DFT (r2SCAN) gives MgWN2 [P63/mmc, hexagonal] a density of 10.10 g/cm³, a mean distance to the nearest neighbour of 2.133 Å, a lattice constant a of 2.913 Å, a lattice constant c of 10.56 Å and a mean distance from the W site to its 6 nearest neighbours of 2.128 Å. As measured, it has a = 2.911, c = 10.586 Å (laboratory powder XRD).